{"compound": "TmCu2Ge2", "space_group": "I4/mmm", "method": "r2SCAN", "atomic volume [A^3/atom]": 16, "experiment": "volume = 16.46 Å³/atom (diffraction)"}
{"compound": "LaNi2GeAs", "space_group": "I4mm", "method": "r2SCAN", "atomic volume [A^3/atom]": 17}